Simulation summary

r²SCAN predicts that EuMg2Sb2 [P-3m1, No. 164] has a net spin moment of 0.00 μB per atom. Experiment gives it a saturation moment per atom of 1.4 μB (trigonal CaAl2Si2-type, single crystal, in a saturating field, 1.8 K, isothermal magnetization up to 5.5 T).
r²SCAN gives GdRh6Sb4 [P-6m2, No. 187] a net spin moment of 0.00 μB per atom.